| compound | symmetry | expt. | theory | average volume per atom [A^3/atom] |
|---|---|---|---|---|
| cesium tellurium chloride | Fm3̄m | volume = 31.69 Å³/atom (diffraction) | PET-MAD-S 1.6 (machine-learned potential) | 32.6 |
| BiSbSeTe₂ | C2/m | - | PET-OMat-S+D3(BJ) (machine-learned potential) | 30.9 |
| zinc-blende germanium carbide | - | - | AM05 | 12.1 |
| Hf₂ZrSe₆ | C2/m | - | PBE+D3(BJ) | 24.3 |
| SbAsP₂ | P1 | - | PBE+D3(BJ) | 21.2 |
| GaAlP2 | Pmc21 | - | MACE-MPA-0 (machine-learned potential) | 20.9 |
| tetragonal CsO2 | I4/mmm | volume = 24.55 Å³/atom (diffraction) | PBE+D3 | 25.0 |
| SiS₂O₆ | P2₁/c | - | SevenNet-l3i5 (machine-learned potential) | 13.0 |
| Al₂ZrO₅ | Cmcm | - | LDA | 10.8 |
| CsPbI3 | P4/mbm | CsPbI3 (Pnma): volume = 44.51 Å³/atom (295 K, diffraction) | PET-MAD-S 1.6 (machine-learned potential) | 49.2 |
| SnSiGe | Cm | - | PET-OMAD-S (machine-learned potential) | 25.2 |
| strontium chloride | P6̄2m | SrCl2 (Fm-3m): volume = 28.30 Å³/atom (diffraction) | MACE-MPA-0 (machine-learned potential) | 26.3 |
| Pd₂PtNi₁₂ | C2/m | - | PBE | 12.0 |
| ordered Sc₀.₅Ga₀.₅N | P3m1 | - | LDA | 12.5 |
| VSeTe | P3̄m1 | - | PBE+D3(BJ) | 21.7 |
| B2 MgAu | Pm-3m | volume = 17.31 Å³/atom (diffraction) | PET-OMAD-S (machine-learned potential) | 17.2 |